First-principles data

With r²SCAN, we obtain for a Si_{C} center (site 5 of 6) in C3HfNbTa [No. 156] (1 out of 24) a DOS within ~0.4 eV of EF of 0.322 states/eV per atom.
With HSE, we obtain for a neutral Pt_{Rh} center in PtRhSi [No. 216] (48-atom supercell) a DOS within ~0.4 eV of EF of 0.240 states/eV per atom.
With r2SCAN+rVV10, we obtain for Ag3Al6Zn [No. 164] a DOS within ~0.4 eV of EF of 0.301 states/eV per atom.
Calculations on a neutral V_{Ga} center (10-fold site) in Ga4PdRh2Y [No. 166] (32-atom supercell) with GGA-PBEsol yield a DOS within ~0.4 eV of EF of 0.427 states/eV per atom.
With GGA-PBEsol, we obtain for a neutral Mg vacancy in Mg2Pt9Ga [P4/mmm] (24-atom cell) a DOS within ~0.4 eV of EF of 0.767 states/eV per atom.
Calculations on ordered Sn0.1875Ge0.8125 [No. 8] with r2SCAN+SOC yield a DOS within ~0.4 eV of EF of 0.098 states/eV per atom.
With HSE03, we obtain for Ga8N3P3Sb2 [No. 1] a DOS within ~0.4 eV of EF of 0.075 states/eV per atom.
With r2SCAN+rVV10, we obtain for Ni substituting for Co in TaCo2Al [Fm-3m] (1 in 16) a DOS within ~0.4 eV of EF of 0.196 states/eV per atom, a spin polarization P close to the Fermi level of 80.83 %, a total spin magnetic moment of the cell of 17 μ_B and a largest atomic spin magnetic moment of 1.265 μ_B.
With HSE, we obtain for a neutral Pt_{La} center in AlLaPt4Zn2 [No. 166] (32-atom supercell) a DOS within ~0.4 eV of EF of 0.340 states/eV per atom.
With GGA-PBEsol, we obtain for a neutral Ta-on-Nb antisite in Ca3TaNb3N8 [R-3m] (30-atom cell) a DOS within ~0.4 eV of EF of 0.240 states/eV per atom.
Calculations on a neutral V_{Y} center in YZnZr2 [No. 99] (32-atom supercell) with HSEsol yield a DOS within ~0.4 eV of EF of 0.717 states/eV per atom.
With GGA-PBEsol, we obtain for Al4IrRh [No. 123] a DOS within ~0.4 eV of EF of 0.346 states/eV per atom.
With GGA-PBEsol, we obtain for CaLa2Mg [No. 123] a DOS within ~0.4 eV of EF of 1.223 states/eV per atom.
Calculations on a neutral H_{i} center in Ge3HfPRh6 [No. 187] (33-atom supercell) with HSE yield a DOS within ~0.4 eV of EF of 0.319 states/eV per atom.
Calculations on a Mg_{Si} center in C54 titanium disilicide [No. 70] (1 out of 24) with HSE yield a DOS within ~0.4 eV of EF of 0.317 states/eV per atom.
With HSE12, we obtain for a neutral O interstitial in Ca2Pt3Zn [R-3m] (24-atom cell) a DOS within ~0.4 eV of EF of 0.262 states/eV per atom.
With r²SCAN, we obtain for Mn3Sn [No. 194] a DOS within ~0.4 eV of EF of 0.952 states/eV per atom, a spin polarization P close to the Fermi level of -13.99 % and a largest atomic spin magnetic moment of 2.779 μ_B. Measurements on it find an ordered moment of 3 μB (for Mn, by neutron diffraction).
Calculations on GaNi4Sc [No. 216] with OFR2 yield a DOS within ~0.4 eV of EF of 0.765 states/eV per atom.
With WC, we obtain for a neutral V_{Cu} center (next to 2 P and 2 Si) in Ca2Cu4PSi3 [No. 99] (30-atom supercell) a DOS within ~0.4 eV of EF of 0.283 states/eV per atom.
With GGA-PBEsol, we obtain for a Li_{Au} center in AuCu3 [No. 47] (1 out of 8) a DOS within ~0.4 eV of EF of 0.293 states/eV per atom.
Calculations on As6CoPd [No. 12] with SG4 yield a DOS within ~0.4 eV of EF of 0.420 states/eV per atom.
With vdW-DF2, we obtain for an Ag_{Mg} center (site 3 of 3) in ordered BaMg2Sn1.5Ge0.5 [No. 21] (1 out of 12) a DOS within ~0.4 eV of EF of 0.344 states/eV per atom.
Calculations on Zr3O [P6322] with LAK yield a DOS within ~0.4 eV of EF of 0.581 states/eV per atom.
Calculations on a neutral Fe vacancy (site 1 of 2) in Fe3RhSb8 [P2/m] (24-atom cell) with OFR2 (remark: doubtful) yield a DOS within ~0.4 eV of EF of 0.549 states/eV per atom, a spin polarization P close to the Fermi level of 0.88 %, a total spin magnetic moment of the cell of 1.545 μ_B and a largest atomic spin magnetic moment of 0.695 μ_B.
With GGA-PBEsol, we obtain for a La_{Pu} center in plutonium monobismuthide [No. 225] (1 out of 16) a DOS within ~0.4 eV of EF of 3.635 states/eV per atom, a spin polarization P close to the Fermi level of 92.44 %, a total spin magnetic moment of the cell of 76.16 μ_B and a largest atomic spin magnetic moment of 4.960 μ_B.
Calculations on a Sn_{Si} center (site 3 of 3) in 5H-AlCaSi (1 out of 20) with r²SCAN yield a DOS within ~0.4 eV of EF of 0.313 states/eV per atom.
Calculations on Ge2IrTi6 [No. 189] with TASK yield a DOS within ~0.4 eV of EF of 0.889 states/eV per atom.
Calculations on a Rh_{Ir} center in CoIrO6Sr3 [No. 167] (1 out of 4) with r²SCAN yield a DOS within ~0.4 eV of EF of 0.383 states/eV per atom, a spin polarization P close to the Fermi level of -82.95 %, a total spin magnetic moment of the cell of 16 μ_B and a largest atomic spin magnetic moment of 2.778 μ_B.
Calculations on a neutral V_{Al} center in Al4FeSc2Si2 [No. 139] (36-atom supercell) with HSE yield a DOS within ~0.4 eV of EF of 0.324 states/eV per atom.
With GGA-PBEsol, we obtain for a Cs_{Ba} center in Ba2MnO4 [No. 139] (1 out of 10) (remark: not the ground state) a DOS within ~0.4 eV of EF of 0.317 states/eV per atom, a spin polarization P close to the Fermi level of 90.62 %, a total spin magnetic moment of the cell of 14 μ_B and a largest atomic spin magnetic moment of 2.320 μ_B.
Calculations on a neutral V_{Sr} center in AuSbSr2 [No. 123] (32-atom supercell) with GGA-PBEsol yield a DOS within ~0.4 eV of EF of 0.355 states/eV per atom.
Calculations on a Ge_{Si} center in Os2Si2Yb [No. 139] (1 out of 10) with r2SCAN+rVV10 yield a DOS within ~0.4 eV of EF of 0.440 states/eV per atom.